Calculated properties

HSE run on tetragonal HfTiSnSiO8 [I-4m2], P = 16 GPa finished: calculated Eg (direct) = 4.869 eV
r²SCAN run on rhombohedral TlAlPAs [R3m] (remark: doubtful: the gap is so narrow that the bands may be crossed or inverted) finished: calculated Eg (direct) = 0.035 eV
rVV10 run on rhombohedral lithium metaphosphate [R3m] finished: calculated Eg (direct) = 3.095 eV
HSE run on Zr3SnS8, sheet finished: calculated Eg (direct) = 0.889 eV
GGA-PBE run on tetragonal calcium difluoride [P42/mnm], +3.6% biaxial strain parallel to (001) finished: calculated Eg (direct) = 6.668 eV; vs experiment: unstrained CaF2 (Fm-3m): smallest direct gap = 12.1 eV (far-UV reflectance)
PBE0 run on rhombohedral barium metatitanate [R-3] finished: calculated Eg (direct) = 5.941 eV; vs experiment: BaTiO3 (tetragonal, P4mm): smallest direct gap = 3.05 eV (single crystal, 298 K, from k^2 extrapolation, optical absorption edge)
r2SCAN+rVV10 run on rhombohedral ordered Ge0.25Si0.75 [R3m], +1.5% biaxial strain parallel to (0001) finished: calculated Eg (direct) = 1.080 eV
PBEsol+D3(BJ) run on SiS2-type beryllium dibromide, uniaxially strained by -3% along [001] finished: calculated Eg (direct) = 5.403 eV
HSEsol run on rhombohedral caustic soda [R3m], +1.5% shear, axes [0001] and [11-20] finished: calculated Eg (direct) = 5.154 eV
HSE06@PBE run on Ge3SiO8 [C2], +0.8% biaxial strain in the (010) plane finished: calculated Eg (direct) = 5.486 eV
HSEsol run on orthorhombic TiZr2SiO8 [Cmm2] finished: calculated Eg (direct) = 3.669 eV
HSE06@PBE run on trigonal ordered MgSe0.25Te0.75 [P3m1], (0001) biaxial strain, ε∥ = +1.5%, ε⊥ = 0 finished: calculated Eg (direct) = 2.650 eV